Simulation summary

compound; space group; system; method; remark; result; lab value
tetragonal ThIrSi3(1 0 0) surface; No. 107; 6.4 Å film; hybrid DFT (HSE06); -; electron work function 4.17 eV; -
tetragonal Rh3Zn; No. 139; -; r²SCAN+SOC; -; electronic density of states near the Fermi level (within about 0.4 eV) 0.815 states/eV per atom; -
SrSnGe; P3m1; In substituting for Sn, 1 in 9; hybrid DFT (HSE06); doubtful: it includes the strain energy of another functional's geometry; energy of substitution 0.04 eV; -
tetragonal Ag2Al(0 0 1) surface; No. 129; 12.0 Å film; DFT (r2SCAN); -; electron work function 4.59 eV; -
trigonal Ti5Cu3Al2; No. 156; neutral aluminum-on-titanium antisite (AlTi) (site 4 of 5), 40-atom cell; hybrid DFT (HSE06); -; electronic density of states near the Fermi level (within about 0.4 eV) 0.513 states/eV per atom; -
Cr2GaC; R-3m; (11-20) surface, 4.3 Å film; HSE12; doubtful: it includes the strain energy of another functional's geometry; surface energy γ 2.04 J m⁻²; -
MgZr2Ir3; P4/mmm; (110) surface, 9.3 Å film; DFT (LDA); -; theoretical E_g 0.00 eV; -
tetragonal Ta4AlGe(1 0 0) surface; No. 97; 9.4 Å film; DFT (r2SCAN); -; electronic density of states near the Fermi level (within about 0.2 eV) 0.718 states/eV per atom; -
trigonal ordered SnS1.5Se0.5; No. 156; chlorine dopant on a sulfur site (ClS) (site 4 of 6), 1 in 18; MACE-MPA-0+D3(BJ) (machine-learned potential); -; energy of substitution -0.38 eV; -
rhombohedral ordered SnS0.5Se1.5; No. 166; isolated sheet, 2 layers; HSE06+D3; -; theoretical E_g 1.39 eV; -
tetragonal Ti2Ir2Co2ZnGa; No. 115; lithium dopant on a zinc site (LiZn), 1 in 4; DFT (r2SCAN); -; "electronic density of states near the Fermi level (within about 0.4 eV) 0.349 states/eV per atom; DOS spin polarization near E_F 44.84 %; M_tot per cell 3.686 μB; maximum site-projected spin moment 1.045 μB"; -
monoclinic CsTiO6I; No. 5; -; SevenNet-l3i5 (machine-learned potential); -; volume per atom 18.0 Å3/atom; -
tetragonal CaLaRh2; No. 123; neutral lanthanum-on-calcium antisite (LaCa), 32-atom cell, from the pure elements; PET-OMAD-S (machine-learned potential); -; formation energy -0.93 eV; -
monoclinic MgZn3Se2TeS; No. 8; -; PBEsol+D3; -; electron band mass 0.14 m₀; -
tetragonal ordered In0.25Ga0.75N; No. 115; carbon dopant on a nitrogen site (CN) (next to 2 Ga and 2 In), 1 in 16; DFT-PBEsol; -; "theoretical largest spacing between adjacent energy levels near the Fermi level 0.570 eV; theoretical highest occupied to lowest unoccupied eigenvalue gap 0.000 eV"; In0.25Ga0.75N (alloy, P63mc): band gap = 2.55 eV (film, 105 nm, 295 K, optical transmission)
CoNi5Cu10; Cmmm; -; EAM (force field); -; "Voigt–Reuss–Hill shear modulus 66.63 GPa; Young's modulus E in the Hill approximation 170.5 GPa; maximum phonon frequency at Γ (simulation cell) 295.8 cm^-1; mixing energy relative to Ni3Cu5 and Co3Cu5 in the Fmmm structure 0.229 meV/atom; Voigt-Reuss-Hill Poisson ratio ν_VRH 0.279; isotropic aggregate V_P 4.937 km s⁻¹"; -
trigonal PdNiAuIn2; No. 156; -; DFT (r2SCAN); -; volume per atom 18.2 Å3/atom; -
orthorhombic CaPb3Mo2O10; No. 25; -; r²SCAN+rVV10; -; mean nearest-neighbour (NN) distance of calcium for a coordination number of 4 2.287 Å; -
monoclinic ordered RbCl0.8I0.2; No. 12; -; PET-OMat-S (machine-learned potential); -; volume per atom 40.4 Å3/atom; -
Ba3YSb3; C2/c; -; DFT (r2SCAN); -; "lattice parameter a 10.69 Å; unit cell dimension b 13.73 Å; c-axis lattice parameter 8.649 Å"; -
monoclinic Zn3PBrI2; No. 6; gallium dopant on a zinc site (GaZn) (site 3 of 3), 1 in 12; hybrid DFT (HSE06); -; "theoretical largest spacing between adjacent energy levels near the Fermi level 1.526 eV; theoretical highest occupied to lowest unoccupied eigenvalue gap 0.664 eV; M_tot per cell 1 μB; maximum site-projected spin moment 0.290 μB"; -
tetragonal IrPd3In4; No. 123; -; MS-PBEl; -; electronic density of states near the Fermi level (within about 0.4 eV) 0.330 states/eV per atom; -
cubic TiCo2Ge(1 1 0) surface; No. 225; 4.1 Å film; DFT (r2SCAN); doubtful; magnetic moment 0.24 μB per atom; -
tetragonal PdTi2Ge2; No. 127; -; DFT (r2SCAN); -; "lattice parameter a 6.449 Å; c-axis lattice parameter 3.783 Å"; -
orthorhombic In4AlP4Sb(0 1 0) surface; No. 44; 8.4 Å film; DFT (r2SCAN); -; theoretical direct gap E_g,dir 0.969 eV; -
orthorhombic HgGeSe(1 1 0) surface; No. 31; 9.9 Å film; DFT-PBEsol; -; E_vac − E_VBM 4.69 eV; -
orthorhombic V5PtC2; No. 71; -; MACE-MPA-0 (machine-learned potential); -; E_f -0.47 eV per atom; -
Hf8C2N3; C2/m; -; hybrid DFT (HSE06); -; electronic density of states near the Fermi level (within about 0.4 eV) 0.317 states/eV per atom; -
monoclinic Sb6S4Se2Te3; No. 8; -; PET-MAD-S 1.6+D3(BJ) (machine-learned potential); -; "Voigt–Reuss–Hill shear modulus 17.46 GPa; Young's modulus E in the Hill approximation 43.81 GPa; Voigt-Reuss-Hill Poisson ratio ν_VRH 0.255"; -
tetragonal ZnAl; No. 123; magnesium dopant on a zinc site (MgZn), 1 in 16; r²SCAN+SOC; -; electronic density of states near the Fermi level (within about 0.4 eV) 0.314 states/eV per atom; -
Sc5Bi4Se; I4/mmm; (100) surface, 8.3 Å film; r²SCAN+SOC; -; theoretical E_g 0.00 eV; -
Ti2MoGe6; C222; -; DFT (LDA); -; E_f -0.39 eV per atom; -